Computed values

lithium monoarsenide (P3_221, #154) by r2SCAN meta-GGA => magnetic moment 0.00 μ_B/atom
AgHBrF (Cmc2_1, #36) by r2SCAN+rVV10 => enthalpy of formation -1.01 eV per atom
Hf3IrSi3 (C2/m) by r2SCAN meta-GGA => bulk modulus B_0 181 GPa
orthorhombic NiGe (Pnma), (011) surface, slab: large by r2SCAN meta-GGA => r²SCAN adsorption energy of H -0.19 eV, r²SCAN adsorption energy of S -0.83 eV, r2SCAN-calculated ΔΔE_ads(H − S) 0.64 eV
HoRh2P2 (I4/mmm, #139) by r2SCAN meta-GGA => V/N 15.7 Å^3/atom
gupeiite (triiron silicide) by r2SCAN meta-GGA => magnetic moment 1.64 μ_B/atom [lab value: saturation moment per atom = 1.21 μB (D0_3 (AlFe3 type), 6.5 K)]
AgNiF6(101) surface (P-1, #2) by r2SCAN+U+rVV10 => γ_surf 0.46 J m⁻²
Nb2MoB6 (P6/mmm, #191) by r2SCAN meta-GGA => shear modulus 191 GPa, Young modulus 470 GPa
ditantalum boride (I4/mcm, #140) by r2SCAN meta-GGA => shear modulus 193 GPa, Young modulus 465 GPa
K2ZnSe2(010) surface (Ibam, #72) by r2SCAN meta-GGA => γ_surf 0.20 J m⁻²
Rb3Rh2I9 (R-3c) by vdW-DF-cx => enthalpy of formation -0.77 eV per atom
CsSc3O5 (Cmcm, #63) by r2SCAN meta-GGA => magnetic moment 0.00 μ_B/atom
Y4PoTe5 (F222) by HSE06 hybrid DFT => calculated E_gap 1.05 eV
lead aluminate (P1, #1) by HSE06 hybrid DFT => calculated minimum direct band gap 5.06 eV, bandgap calculated with spin–orbit coupling (SOC) 4.68 eV
LiTaIr2 (Fm-3m) by r2SCAN meta-GGA => bulk modulus B_0 243 GPa
NaSbTe2 (Fd-3m, #227) by DD-RSH-CAM with spin-orbit coupling => calculated E_gap 1.23 eV [lab value: NaSbTe2 (alloy, Fm-3m): band gap = 0.47 eV]
platinum(111) surface (Fm-3m, #225) by the study of adsorption in BEEF-vdW (on RPBE's structures) => BEEF-vdW error estimate for E_ads(H) 0.13 eV, BEEF-vdW uncertainty in the adsorption energy of CO 0.24 eV, Bayesian error estimate (BEEF-vdW) for the difference in hydrogen and CO adsorption energies 0.15 eV
Cs2NaY4CuTa8O28 (C2, #5) by HSE06 hybrid DFT => V/N 14.6 Å^3/atom
Rb2LiCuGa2Al2S8 (C2/c, #15) by r2SCANh => V/N 22.7 Å^3/atom
ScMo3 (Fm-3m, #225) by r2SCAN meta-GGA => shear modulus 59 GPa, Young modulus 160 GPa
Ge2MoN4 (P6_3/mmc, #194) by HSE06 hybrid DFT => calculated E_gap 1.52 eV
Pt8Cu4Pb (I4/mmm), (110) surface by r2SCAN meta-GGA => γ_surf 1.47 J m⁻²
BaCaTiO4 (P2_1/c, #14) by r2SCAN meta-GGA => enthalpy of formation -3.30 eV per atom
K2Sr14Ge3Te9 (P2), (010) surface by r2SCAN+rVV10 (remark: may be polar) => γ_surf 0.49 J m⁻²